AuAsCO (P2_1/m, No. 11) by TM → calculated lowest direct bandgap 1.277 eV
Rb5AuO2Te (P4/mmm, No. 123), on the lattice of Rb5AgO2Te by HISS → calculated lowest direct bandgap 2.830 eV
AgCd2GaTe4 (Pmn2_1, No. 31) by HISS → calculated lowest direct bandgap 1.839 eV, directionally averaged hole effective mass (harmonic mean) 0.299 m_0
BaMg2O3 (Immm, No. 71), +1.6% biaxial strain in the (100) plane, other dimensions held by DFT-PBEsol → calculated lowest direct bandgap 3.161 eV
BiSeBr (P6_3mc, No. 186), +0.75% biaxial strain in the (0001) plane by HSE06+D3 → calculated lowest direct bandgap 2.021 eV, elastic strain energy 0.731 meV per atom, average of the two in-plane principal stresses (tension taken as positive) 0.487 GPa [measured: BiSeBr (Pnma): smallest direct gap 1.54 eV (film, room-temperature photoluminescence peak)]
Ga2AlP2As (Cm) by DD-PBE0 → calculated lowest direct bandgap 2.049 eV
SbInF6 (R-3, No. 148), on the lattice of SbRhF6 by DFT-HSE06 (remark: doubtful: it relaxed to a cell whose proportions differ from the given one's by over 8%) → calculated lowest direct bandgap 4.818 eV
Li4HgP2 (R-3m, No. 166) by GW (G₀W₀@r2SCAN) → calculated lowest direct bandgap 2.484 eV
orthorhombic SiSe2 (Ibam, No. 72) by SG4 → calculated lowest direct bandgap 1.932 eV
SiC (Imm2), +2.25% biaxial strain in the (010) plane, other dimensions held by PBE0 → calculated lowest direct bandgap 3.309 eV [measured: unstrained SiC (3C, F-43m): smallest direct gap 6.0 eV (298 K)]
Cd4SSe2Te (P-4m2) by WC → calculated lowest direct bandgap 0.333 eV
ZrO2 (P4_2/nmc, No. 137), +1.5% shear strain between [100] and [001] by DD-RSH-CAM+SOC → calculated lowest direct bandgap 6.882 eV [measured: ZrO2 (tetragonal, P42/nmc): smallest direct gap 5.87 eV (film, nanostructure, 5 nm layers in Al2O3 nanolaminate, Al2O3 absorption subtracted, optical transmission and reflection)]
Ba2AuN (R3m, No. 160) by evGW0@r2SCAN → calculated lowest direct bandgap 1.238 eV
PbSiTeO6 (P312) by DFT-HSE06 → calculated lowest direct bandgap 3.982 eV
In3Ga3Sb2P4 (Cm, No. 8), -1.6% biaxial strain in the (001) plane by r2SCAN+SOC → calculated lowest direct bandgap 0.380 eV
ordered Sc0.5In0.5N (P3m1, No. 156), -3% uniaxial strain along [1-100] by r2SCANh → calculated lowest direct bandgap 2.307 eV